formula; space group; system; functional; remark; result; experiment
alumina (Al2O3); R3m, #160; -; GGA-PBEsol; -; volume 9.2 Å³ per atom; Al2O3 (R-3c): volume = 8.49 Å³/atom (298 K, diffraction)
arsenic sulfoiodide (AsSI); P21/m, #11; -; PBEsol+D3; -; volume 27.7 Å³ per atom; -
HgTe3Zn2; P3m1, #156; strained +3.6% in shear between [1-100] and [11-20]; DD-PBE0; -; calculated energy gap 0.68 eV; -
OSr3Y; Pm-3m, #221; -; GGA-PBEsol; -; volume 30.4 Å³ per atom; -
O6SnTiZn2; R3, #146; -; r2SCAN+rVV10; -; volume 10.6 Å³ per atom; -
LiSr2AgSb2; P-6m2; -; MACE-MPA-0 (machine-learned potential); -; "elastic stiffness constant C44 28.51 GPa; Poisson's ratio ν_H in the Hill approximation 0.213; longitudinal wave speed c_L in a polycrystal 3.746 km s⁻¹; transverse elastic wave velocity in the polycrystal 2.262 km s⁻¹; elastic-constant Debye temperature T_D 244.7 K"; -
CoNiPt2; P2/m, #10; -; HSE12; -; volume 13.8 Å³ per atom; -
CN2TaTi2; Cm, #8; -; HSE06 hybrid DFT; doubtful: it includes the strain energy of another functional's geometry; formation energy -1.05 eV per atom; -
CGe5; P21, #4; under uniaxial strain of +3% in the [010] direction; GGA-PBEsol; without LO-TO splitting; highest Γ-point phonon frequency 524 1/cm; -
Ag3NbS3Se; R3m; -; PET-OMat-S (machine-learned potential); -; incompressibility 24 GPa; -
NZr2; I41/amd, #141; +1.5% biaxial strain parallel to (001); GGA-PBEsol; -; lowest Γ-point phonon frequency excluding acoustic modes (imaginary reported as negative) 162.8 1/cm; -
La2Ni4ZnGe3; P-4m2; on the lattice of La2Rh4ZnGe3; TPSS; -; calculated energy gap 0.00 eV; -